DFT results

LDA predicts that AlInScN3 [I4mm] has a volume of 10.6 Å³ per atom.
MACE-MPA-0 (machine-learned potential) gives PdPtSi2 [Pmn21] a volume of 15.0 Å³ per atom.
PET-OMat-S (machine-learned potential) predicts that AlGaNP [P3m1] (pressurized to 1.5 GPa) has a volume of 15.7 Å³ per atom.
rev-vdW-DF2 predicts that GeBiSbTe4 [R3m] (-1.2% uniaxial strain along [1-100]) has a volume of 31.7 Å³ per atom.
MACE-MPA-0 (machine-learned potential) predicts that SnGe2SiO8 [P3] (at 10 GPa) has a volume of 15.9 Å³ per atom.
PBEsol predicts that PbSi2N4 [Pm] has a volume of 12.2 Å³ per atom.
PET-OMat-S (machine-learned potential) gives MnCrTl2Cl6 [P4/mmm] (ε_[100] = -3%, uniaxial) a volume of 25.1 Å³ per atom.
rigid-ion Morse (force field) predicts that SnCa6O8 [Fm-3m] has a volume of 14.4 Å³ per atom.
r2SCAN gives B2 RuSi ((110) plane strained biaxially by +3%) a volume of 12.8 Å³ per atom.
PET-MAD-S 1.6 (machine-learned potential) predicts that NbTaN2 [Pmm2] has a volume of 10.8 Å³ per atom.
EAM (force field) gives Ni3Co [I4/mmm] a volume of 11.0 Å³ per atom.
PBE gives NbSiC2 [P3m1] a volume of 12.4 Å³ per atom.
PET-OMat-S (machine-learned potential) predicts that Hg3Cd3MgTe7 [R3m] ((0001) plane strained biaxially by -1%) has a volume of 35.9 Å³ per atom.
GFN1-xTB (tight binding) predicts that ordered Sn0.125Ge0.875 [P-43m] has a volume of 25.2 Å³ per atom.
PBE gives body-centered cubic Ag a volume of 18.0 Å³ per atom. Measurements on Ag (Fm-3m) find a volume of 16.87 Å³/atom (diffraction).
PBE predicts that delta-NbN has a volume of 10.8 Å³ per atom. Experimentally, it has a volume of 10.50 Å³/atom (diffraction).
PET-OMat-S (machine-learned potential) gives ordered Ta0.5Nb0.5P [C2] a volume of 16.0 Å³ per atom.
PET-OMat-S+D3(BJ) (machine-learned potential) predicts that CoKO2 [Cmme] ((001) plane strained biaxially by +1%) has a volume of 14.6 Å³ per atom. Measurements on unstrained CoKO2 (P4/nmm) find a volume of 14.36 Å³/atom (diffraction).
PBE predicts that ordered Ge2.5Si0.5N4 [R-3m] ((0001) plane strained biaxially by +3%) has a volume of 10.5 Å³ per atom.
PBEsol predicts that TaPb2ScO6 [Pmm2] ((001) plane strained biaxially by +1%) has a volume of 13.7 Å³ per atom.
MACE-MPA-0 (machine-learned potential) gives MgCd3Zn2O6 [P3m1] (P3m1 order with 25% unlike pairs) a volume of 14.6 Å³ per atom.
LDA gives ordered Si0.5Sn0.5 [Imm2] a volume of 26.2 Å³ per atom.
PBE+U gives VNb2Mn2O8 [C2/c] a volume of 12.2 Å³ per atom.
GFN1-xTB (tight binding) gives CuAu-ordered GaP0.5As0.5 (ε_[001] = +1%, uniaxial) a volume of 23.3 Å³ per atom.
PET-OMAD-S (machine-learned potential) predicts that Ti2NbSi6 [C222] (ε_[010] = -0.75%, uniaxial) has a volume of 13.9 Å³ per atom.
PET-OMAD-S (machine-learned potential) gives In3PAs2 [P3m1] a volume of 27.3 Å³ per atom.
r2SCAN gives stannite-type ZnCu2GeTe4 ((001) plane strained biaxially by +1%) a volume of 27.4 Å³ per atom.
PBE predicts that SnBa2 [Pnma] (ε_[001] = +1.5%, uniaxial) has a volume of 45.1 Å³ per atom.
PET-OMat-S (machine-learned potential) gives Hg2ZnS2Se [P3m1] (-2% uniaxial strain along [1-100]) a volume of 25.6 Å³ per atom.
Stillinger-Weber (force field) predicts that ordered Cd0.8Hg0.2S [R3m] has a volume of 24.9 Å³ per atom.
PBE gives SiZr3O8 [Pmm2] a volume of 11.3 Å³ per atom.
PBEsol gives WNbO5 [Amm2] a volume of 13.4 Å³ per atom.